Simulation summary

[r2SCAN] CuNi3O6 (space group P-1): bulk modulus = 110 GPa
[r2SCAN] TaMo2Be2 (space group P4/mbm): net moment = 0.00 μB/atom
[G0W0@r2SCAN (with r2SCAN's spin-orbit coupling added)] BiScO4 (space group I41md): calculated least direct gap by G0W0 with spin-orbit coupling = 1.72 eV, calculated excess of the least direct gap over the band gap by G0W0 with spin-orbit coupling = 0.00 eV
[r2SCAN+rVV10] ordered InTe0.5Se0.5 (space group R3m): energy of formation = -0.53 eV/atom
[r2SCAN] ordered HgSe0.75S0.25 (space group P3221): volume = 27.4 Å³/atom
[r2SCAN] Zr4AgIn3 (space group I4/mmm): density = 7.93 g/cm³, energy above competing phases = 24 meV/atom, cohesive energy = 4.43 eV/atom, states at Fermi level = 0.82 per eV per atom
[HSE06] KSmGeSe4 (space group P21) (remark: 4f levels left out): calculated band gap = 2.60 eV; vs measured: band gap = 2.2 eV
[r2SCAN] Mn3FeS6 (space group P1), temperature: 300 (remark: without scattering by spins): lattice thermal conductivity in its best direction at 300 K by the Boltzmann equation in r2SCAN = 2.34 W/(m K), mean lattice thermal conductivity with one isotope of each element at 300 K by the Boltzmann equation in r2SCAN = 1.97 W/(m K), lattice thermal conductivity along a at 300 K by the Boltzmann equation in r2SCAN = 1.68 W/(m K), lattice thermal conductivity along b at 300 K by the Boltzmann equation in r2SCAN = 2.28 W/(m K), lattice thermal conductivity along c at 300 K by the Boltzmann equation in r2SCAN = 1.81 W/(m K)
[r2SCAN] Sc4FeAl3 (space group P4/mmm), (001) slab: surface energy = 1.45 J/m2
[r2SCAN+rVV10] CdAlSbS (space group R3m): energy of formation = -0.56 eV/atom
[HSE06, of the electrons alone, at long wavelengths] HgGe(PO4)2 (space group C2/m): birefringence = 0.121, refractive index = 1.681
[r2SCAN+U, with HSE06's ε∞] Sc3VO6 (space group R-3): static permittivity = 13.9
[r2SCAN] Ba3Ga2Al3 (space group P63/mmc): phonon-limited resistivity at 300 K along the best direction in r2SCAN, with any correction for spin-orbit coupling = 84.28 μΩ cm
[r2SCAN, from the Fermi surface] SrNb5Se8 (space group C2/m): mean plasma frequency = 1.78 eV
[r2SCAN+rVV10] Nd2Mg (space group Cmcm): energy of formation = -0.08 eV/atom
[HSE06] α-Mg2SiO4, temperature: 300: lattice thermal conductivity in its best direction at 300 K by the Boltzmann equation in HSE06 = 12.17 W/(m K), mean lattice thermal conductivity with one isotope of each element at 300 K by the Boltzmann equation in HSE06 = 9.64 W/(m K), share of the heat-carrying phonons' scattering that is by four-phonon collisions at 300 K by the Boltzmann equation in HSE06 = 4.7 %, free path beyond which half of the heat is carried at 300 K by the Boltzmann equation in HSE06 = 25.0 nm, lattice thermal conductivity along a at 300 K by the Boltzmann equation in HSE06 = 5.60 W/(m K), lattice thermal conductivity along b at 300 K by the Boltzmann equation in HSE06 = 10.64 W/(m K); vs measured: thermal conductivity = 5.573 W/(m K) (forsterite)
[Boltzmann equation in PBEsol] MgHgTe2 (space group I-42d), temperature: 300: mean lattice thermal conductivity at 300 K by the Boltzmann equation in PBEsol = 0.95 W/(m K), lattice thermal conductivity in its worst direction at 300 K by the Boltzmann equation in PBEsol = 0.94 W/(m K), ratio of the best direction's lattice thermal conductivity to the worst's at 300 K by the Boltzmann equation in PBEsol = 1.01, mean width of the phonons, as a share of their frequency, at 300 K by the Boltzmann equation in PBEsol = 3.98 %, share of the lattice thermal conductivity that is tunnelling between modes at 300 K by the Boltzmann equation in PBEsol = 8.32 %
[r2SCAN] Gd3As2Te (space group C2/m): volume = 27.0 Å³/atom
[r2SCAN+U] Ni3Fe2(SeO3)6·2H2O (space group P-1): energy of formation = -1.14 eV/atom
[ensemble Monte Carlo (on r2SCAN's valleys corrected by HSE06)] ordered Mg0.5Cd0.5Se (space group Pmn21): fall of the electrons' velocity between the field of its maximum and twice that field = 33 %, maximum drift velocity of electrons = 1.72 10⁷ cm/s, field at which electrons reach 90% of their maximum velocity = 41 kV/cm, electron mobility along the field by Monte Carlo = 470 cm²/(V s), field at the electrons' peak velocity = 55 kV/cm, mean energy of electrons at 100 kV/cm = 0.971 eV
[r2SCAN] brannerite-type ZnV2O6, (100) slab: surface energy = 0.68 J/m2
[PBEsol] V2NH (space group R-3m): net moment = 0.00 μB/atom
[r2SCAN] ordered In1.5Ga0.5O3 (space group R3), temperature: 300: lattice thermal conductivity along c at 300 K by the Boltzmann equation in r2SCAN = 10.40 W/(m K)
[r2SCAN0] Cs3AlO3 (space group P21/c): calculated band gap = 4.86 eV